## yttrium orthoniobate (YNbO<sub>4</sub>) [Cmmm, no. 65]
PW91 results
conduction-band effective mass: 0.89 m₀

## löllingite-type ruthenium diarsenide
PBEsol results
direction-averaged hole mass m<sub>h</sub> (harmonic mean): 0.282 m₀

## Bi1 Cu1 O1 Te1 [P4/nmm, no. 129], (100) in-plane biaxial strain of +2%
r2SCAN results
remark: doubtful
N(E) within ~0.2 eV of E<sub>F</sub>: 0.069 states/eV per atom

## ordered Ge<sub>0.25</sub>Si<sub>0.75</sub>O<sub>2</sub> [Cmmm, no. 65], (001) in-plane biaxial strain of +3%
PBE results
direction-averaged hole mass m<sub>h</sub> (harmonic mean): 1.430 m₀

## As2 O8 Si1 Te1 [Pm, no. 6]
rev-vdW-DF2 results
ρ: 4.061 g/cc
average distance from each atom to its closest neighbor: 1.745 Å
cell length a: 4.737 Å
b: 6.853 Å
unit-cell parameter c: 5.461 Å
interaxial angle β in the conventional cell: 90.34 °

## Ge1 N4 Si2 [P1, no. 1], ε_[010] = +1%, uniaxial
PBEsol results
longest N bond length in the first coordination shell: 1.865 Å
⟨ε<sub>⊥</sub>⟩: -0.251 %

## Ga1 Gd1 [Cmcm, no. 63], (001)-plane biaxial strain: +1%, cell clamped out of plane
PBEsol results
N(E) within ~0.2 eV of E<sub>F</sub>: 0.829 states/eV per atom
average Fermi velocity: 2.871 10⁵ m/s
spin polarisation near the Fermi level: -2.57 %
largest local magnetic moment (spin contribution): 6.918 Bohr magnetons
E<sub>strained</sub> − E<sub>unstrained</sub>: 1.811 meV atom⁻¹
mean in-plane normal stress in the tension-positive convention: 1.400 GPa
measured: unstrained Ga1 Gd1 (Cmcm): ordered moment 6.7 μB (for Gd, 3.6 K, neutron powder diffraction)

## Cd2 O4 Sn1 Zn1 [Amm2, no. 38], at p = 4 GPa
PBE+D3(BJ) results
volume: 13 Å³ per atom

## alpha-elemental tin [Fd-3m, no. 227]
PBE+SOC results
volume: 37 Å³ per atom
measured: volume 34.19 Å³/atom (diffraction)

## yttrium orthochromite (YCrO<sub>3</sub>) [Pnma, no. 62], (001) in-plane biaxial strain of -1%
WC results
remark: not the ground state
net spin moment: 0.6 Bohr magnetons per atom

## Be3 Ca1 O4 [I-42m, no. 121]
PBE results
Voigt–Reuss–Hill shear modulus: 56.60 GPa
E<sub>Hill</sub>: 150.3 GPa
elastic stiffness coefficient c<sub>11</sub>: 267.6 GPa
elastic stiffness coefficient c<sub>12</sub>: 118.4 GPa
elastic stiffness coefficient c<sub>13</sub>: 131.0 GPa

## ordered Ga<sub>0.5</sub>Al<sub>0.5</sub>N [P3m1, no. 156]
PBE0 results
calculated E<sub>gap</sub>: 4.9 eV

## Zn2SSe [R3m]
PBE results
cell length a: 3.949 Å
unit-cell parameter c: 19.37 Å
ρ: 4.604 g/cc
average distance from each atom to its closest neighbor: 2.388 Å

## elemental antimony (Sb) [Pm-3m, no. 221]
PBEsol results
remark: doubtful
volume: 29 Å³ per atom
measured: volume 31.55 Å³/atom (diffraction)

## cubic germanium monotelluride
PET-OMat-S (machine-learned potential) results
isotropic aggregate V<sub>P</sub>: 3.473 km s⁻¹
transverse elastic wave velocity in the polycrystal: 2.165 km s⁻¹
θ<sub>D</sub> from the mean sound velocity: 236.8 K
measured: GeTe (R3m): longitudinal speed of sound 3437 m/s, transverse speed of sound 1.8 km/s (polycrystal, resonant ultrasound spectroscopy), Debye temperature 166 K (calorimetric, low-temperature limit)

## Ca5 Co2 Mg4 [Pbam, no. 55]
PBE results
net spin moment: 0.0 Bohr magnetons per atom

## ordered Ge<sub>0.75</sub>Si<sub>0.25</sub> [P-4m2, no. 115], (100) in-plane biaxial strain of -3%
PET-MAD-S 1.6 (machine-learned potential) results
lowest q = 0 optical phonon frequency ν<sub>opt</sub> (minus sign if imaginary): 89.97 cm^-1

## potassium hexachlorostannate(IV) (K<sub>2</sub>SnCl<sub>6</sub>) [P2<sub>1</sub>/c, no. 14], (010) in-plane biaxial strain of +0.8%
HSE06@PBE results
calculated minimum direct band gap: 4.242 eV

## V1 W3 [Cmmm, no. 65]
AM05 results
remark: without LO-TO splitting
ω<sub>max</sub>(Γ): 278 cm^-1

## ordered Si<sub>0.5</sub>Sn<sub>0.5</sub> [P6<sub>3</sub>mc, no. 186], at p = 2 GPa
CHGNet 0.3.0 (machine-learned potential) results
volume: 27 Å³ per atom

## rock-salt caesium chloride [Fm-3m, no. 225]
PBE+D3(BJ) results
calculated minimum direct band gap: 4.994 eV
measured: CsCl (Pm-3m): band gap 8.1 eV

## ordered Cd<sub>0.2</sub>Hg<sub>0.8</sub>Te [I-4m2, no. 119], (100) in-plane biaxial strain of +1.5%
Stillinger-Weber (force field) results
E<sub>strained</sub> − E<sub>unstrained</sub>: 3.105 meV atom⁻¹
mean in-plane normal stress in the tension-positive convention: 0.977 GPa

## cubic BAs [F-43m]
PBE results
remark: without LO-TO splitting
ω<sub>max</sub>(Γ): 680 cm^-1
measured: highest zone-centre phonon 698 cm⁻¹ (zinc blende, single crystal, 294 K, Raman spectroscopy)

## TaWMo2S8 [Pmm2]
GFN1-xTB (tight binding) results
N(E) within ~0.4 eV of E<sub>F</sub>: 0.268 states/eV per atom
Voigt–Reuss–Hill shear modulus: 27.72 GPa
E<sub>Hill</sub>: 71.73 GPa